First-principles data

When Rb2CuCrCl6 in #164 (parallel spins) is calculated with PBEsol, the volume is 24.2 A^3/atom.
When Po in R-3m is calculated with PBEsol, the volume is 35.8 A^3/atom. When Po (R-3m) is measured, the volume is 36.61 Å³/atom (diffraction).
When MgTaNi2 in #123 is calculated with HSEsol, the volume is 14.5 A^3/atom.
When C14H14N4O6 in P-1 is calculated with r2SCAN+rVV10, the volume is 8.6 A^3/atom. In experiments on it, the volume is 9.09 Å³/atom (100 K, diffraction).